DFT results

Crystal	Symmetry	Functional	Remark	Result	measured
CsCl-type ZrCo	-	LAK	-	formation energy per atom -0.28 eV per atom	formation enthalpy -71.6 kJ/mol (298 K, direct synthesis calorimetry)
Cd2SiO4	Fddd	RPBE	-	cell parameter a 6.212 Å; b-axis length 10.191 Å; lattice constant c 11.993 Å	a = 6.011 Å (single crystal, single-crystal X-ray diffraction, on the paper's own axes)
orthorhombic Gd₄GaSbS₉	Aea2	r2SCAN+D3	-	cell parameter a 13.531 Å; b-axis length 13.881 Å; lattice constant c 14.093 Å	a = 13.573, b = 13.896, c = 14.098 Å (293 K, diffraction, on the paper's own axes)
orthorhombic AlO(OH)	Pmn2₁	B3LYP	-	computed direct band gap 8.00 eV	-
gamma′-Ni₃Al	Pm3̄m	HSEsol	-	elastic stiffness coefficient c33 266 GPa; elastic stiffness coefficient c44 153 GPa; elastic stiffness coefficient c66 153 GPa	C44 125.8 GPa (cubic, single crystal)
monoclinic Cu₂O(SO₄)	C2/m	r2SCAN meta-GGA	in its own antiferromagnetic order	net magnetization 0.00 μB/atom	CuS0.5O2.5 (alloy, C2/m): saturation moment per atom 0.0575 μB (along b, 1.5 K, neutron diffraction)
orthorhombic Ir₂S₃	Pbcn	LAK	-	cell parameter a 8.606 Å; b-axis length 6.088 Å; lattice constant c 6.243 Å	-
B2 TlBr	-	revPBE	-	maximum phonon frequency at Γ with the non-analytical term correction 92.3 1/cm; ωLO(Γ) 92.3 1/cm	zone-centre LO phonon 101 cm⁻¹ (infrared reflectivity oscillator fit)